Simulation summary

formula & space group & method & average volume per atom [Å³/atom] & lab value \\
\hline
orthorhombic NaInO & Cmcm & DFT (r2SCAN) & 17.1 & - \\
Ti4NbC4 & I4/m & DFT (r2SCAN) & 11.5 & - \\
orthorhombic TeSeO₄ & Ima2 & DFT (r2SCAN) & 15.7 & TeSeO4 (P1): volume = 15.14 Å³/atom (diffraction) \\
cubic chromium & Pm3̄n & DFT (r2SCAN) & 11.5 & Cr (Im-3m): volume = 11.99 Å³/atom (diffraction) \\
hexagonal Hf₃Ir₂In₃ & P6̄2m & DFT (r2SCAN) & 19.7 & - \\
monoclinic nickel diarsenide & C2/c & hybrid DFT (HSE06) & 17.6 & NiAs2 (Pnnm): volume = 16.29 Å³/atom (diffraction) \\
triclinic LiMoS₂ & P1̄ & r²SCAN+rVV10 & 15.2 & volume = 15.02 Å³/atom (diffraction) \\
CoAlGe & Pnma & DFT (r2SCAN) & 14.2 & - \\
rhombohedral Sr₂FePtO₆ & R3̄ & hybrid DFT (HSE06) & 12.1 & - \\
orthorhombic Ga(SH)S & Pna2₁ & DFT (r2SCAN) & 19.5 & - \\
ZrV3C & Pnma & DFT (r2SCAN) & 13.0 & - \\
triclinic monocalcium phosphate & P1̄ & DFT (r2SCAN) & 10.0 & volume = 10.05 Å³/atom (diffraction) \\
cubic ScAu₃ & Pm3̄m & DFT (r2SCAN) & 18.3 & - \\
orthorhombic Th₄CSe₃ & Cmmm & DFT (r2SCAN) & 24.8 & - \\
rhombohedral Hf₂Mn₃Ir & R3̄m & DFT (r2SCAN) & 15.9 & - \\
hexagonal Zr₅TiN₆ & P6₃/mcm & DFT (r2SCAN) & 11.7 & - \\
Sr2CuGaO3S & P4/nmm & DFT (r2SCAN) & 14.7 & - \\
triclinic PbCuAsO₄ & P1̄ & r²SCAN+U & 15.4 & - \\
MnWO4 & P2/c & r²SCAN+U & 11.6 & volume = 11.58 Å³/atom (diffraction) \\
NbAuAl2 & P4/mmm & DFT (r2SCAN) & 16.1 & - \\
hexagonal Tc₃Os & P6₃/mmc & DFT (r2SCAN) & 14.1 & - \\
tetragonal cobalt gallate & P4₁22 & r²SCAN+U & 10.3 & - \\
211 MAX phase chromium aluminum carbide & - & DFT (r2SCAN) & 11.3 & - \\
tetragonal MgIn₂SnN₄ & I4̄2m & DFT (r2SCAN) & 14.8 & - \\